Benchmark for Ga (Cmce)

Resistivity at 300 K
- calculated, PBEsol: 12.71 μΩ cm
- calculated, r2SCAN: 14.19 μΩ cm
- expt.: 15 μΩ cm (298 K)
- expt.: 13.6 μΩ cm (polycrystal, 273 K, handbook value)
- expt.: 14.9 μΩ cm (298 K, conductivity)